{"formula": "MgZn2O3", "sg": "P-3m1", "xc": "PBE0", "computed smallest direct gap [eV]": 4.414, "observed": "MgZn2O3 (alloy, P63mc): band gap = 3.99 eV (film, optical transmission)"}
{"formula": "Hf2SnSe6", "sg": "P-3m1", "case": "+1.5% biaxial strain in the (0001) plane", "xc": "HSE06+D3", "computed smallest direct gap [eV]": 1.884, "strain-induced change in total energy [meV per atom]": 4.799, "avg. in-plane stress (+ = tension) [GPa]": 1.974}
{"formula": "tetragonal Cs2Li4Br5Cl", "sg": "I-42m, tetragonal", "case": "at p = 1 GPa", "xc": "TASK", "computed smallest direct gap [eV]": 7.311}
{"formula": "monoclinic RbTlPdF3Br", "sg": "Pm, monoclinic", "case": "+2% equibiaxial strain in (001)", "xc": "evGW0@r²SCAN", "computed smallest direct gap [eV]": 4.734}
{"formula": "trigonal Y2In3Ga3N8", "sg": "P3m1, trigonal", "xc": "DFT-HSE06", "computed smallest direct gap [eV]": 1.578}
{"formula": "orthorhombic tantalum pentoxide", "sg": "Cmmm, orthorhombic", "case": "+3.6% shear deformation between [100] and [010]", "xc": "DFT-HSE06", "computed smallest direct gap [eV]": 4.307, "observed": "unstrained Ta2O5 (Amm2): band gap = 4.0 eV (powder, diffuse reflectance)"}
{"formula": "orthorhombic nitrogen", "sg": "Immm, orthorhombic", "case": "at p = 4.5 GPa", "xc": "r²SCAN+D3(BJ)", "computed smallest direct gap [eV]": 7.298, "observed": "N2 (Pa-3): optical gap = 8.5 eV (film, 6 K, VUV absorption)"}
{"formula": "zinc-blende gallium nitride", "case": "at p = 8 GPa", "xc": "DFT-HSE06", "computed smallest direct gap [eV]": 3.337, "observed": "GaN (F-43m) at ambient pressure: band gap = 3.28 eV"}